Calculations on TiTaRuAl [Pmmm] with GGA-PBEsol yield a density of states within about 0.2 eV of the Fermi level of 0.864 states/eV per atom, a mean Fermi velocity of 3.848 10⁵ m/s, a Drude plasma energy (mean over directions) of 5.387 eV and a resistivity times mean free path, ρλ (mean over directions) of 7.856 10⁻¹⁶ Ω m². With GGA-PBEsol, we obtain for ScNiP [F-43m] a density of 5.046 g/cm³, a mean distance to the nearest neighbour of 2.432 Å, a lattice constant a of 5.617 Å and a mean distance from the P site to its 4 nearest neighbours of 2.432 Å. With PET-OMAD-S (machine-learned potential), we obtain for Hf2ZrMoN4 [P3m1] (+1.6% [11-20] uniaxial strain) a volume of 11.5 Å³/atom. With PBE+D3(BJ), we obtain for Mo3ReS6Se2 [P3m1] a formation energy of -0.79 eV/atom. In the lab, ZrO2 (Fm-3m) shows a volume of 11.34 Å³/atom (diffraction). Calculations on cubic ZrO2 [Fm-3m] with SevenNet-l3i5 (machine-learned potential) yield a volume of 11.4 Å³/atom. Calculations on Ga2AlSb3 [P3m1] (-0.8% biaxial strain in the (0001) plane) with PET-OMAD-S (machine-learned potential) yield an energy relative to the unstrained cell of 1.239 meV/atom and a mean in-plane stress, positive in tension of -0.881 GPa. With GGA-PBE, we obtain for LaBiAl2O6 [R32] an electron effective mass of 0.32 m_e. With RPBE, we obtain for AuZn [Pm-3m] (on the lattice of CuZn) an elastic constant C44 of 117.0 GPa and a Poisson's ratio (Hill average) of 0.412.